compound; space group; method; result; observed
β-SeCl4; -; optB86b-vdW; "lattice constant a 16.266 Å; lattice constant b 9.996 Å; lattice constant c 14.584 Å; cell angle β 116.73 degrees"; -
orthorhombic OsB2; -; DFT-r2SCAN; "lattice constant a 2.876 Å; lattice constant b 4.683 Å; lattice constant c 4.075 Å"; a = 2.872, b = 4.684, c = 4.076 Å (diffraction, on the paper's own axes)
BaCuTeF; P4/nmm; DFT-r2SCAN; theoretical least direct gap 1.23 eV; band gap = 2.3 eV
V2GeC MAX phase; -; rev-vdW-DF2; net moment 0.00 μB per atom; -